* aluminium orthophosphate (P2₁), +1.2% biaxial strain in the (001) plane: GGA-PBEsol atomic volume 16.1 Å^3/atom [experiment: unstrained AlPO4 (P3121): volume 12.86 Å³/atom (diffraction)]
* TlCdRhCl6 (P312): mBJ average electron effective mass 2.42 m_0